Computed values

When Cl3 O8 Rb3 S2 Sn2 (#12) is calculated with r2SCAN, the V/N is 21 Å3/atom.

We ran r2SCAN on Gd1 O1 Si1 (#166) and found that its V/N is 18 Å3/atom.

We ran r2SCAN on Ag2ZnF5 (Cc) and found that its V/N is 14 Å3/atom.

We ran r2SCAN on Li1 O3 Ta1 (#62) and found that its V/N is 10 Å3/atom. When Li1 O3 Ta1 (R3c) is measured, the volume is 10.56 Å³/atom (diffraction).

When Cl1 O3 Rb1 U1 (#11) is calculated with r2SCAN, the V/N is 21 Å3/atom. Experimentally, Cl1 O3 Rb1 U1 (P21/m) has a volume of 20.88 Å³/atom (296 K, diffraction).

We ran r2SCAN+rVV10 on AgAlP2Se6 (C2) and found that its V/N is 24 Å3/atom.

When KCeSiS4 (P21/m) is calculated with r2SCAN+rVV10, the V/N is 25 Å3/atom. In the lab, it shows a volume of 25.07 Å³/atom (diffraction).

We ran r2SCAN+rVV10 on P4 S13 V2 (#2) and found that its V/N is 23 Å3/atom. Measurements on P4 S13 V2 (P-1) find a volume of 23.14 Å³/atom (diffraction).

We ran r2SCAN on Ag1 P1 S4 Zn1 (#33) and found that its V/N is 21 Å3/atom. In the lab, it shows a volume of 20.59 Å³/atom (diffraction).

We ran r2SCAN+rVV10 on Cl1 La1 Te1 (#129) and found that its V/N is 28 Å3/atom.

When Cd1 Cl3 Tl1 (#62) is calculated with r2SCAN+rVV10, the V/N is 26 Å3/atom. Measurements on Cd1 Cl3 Tl1 (Pnma) find a volume of 26.44 Å³/atom (diffraction).

When Br4 Cs1 Hg1 Rb1 (#11) is calculated with r2SCAN+rVV10, the V/N is 37 Å3/atom.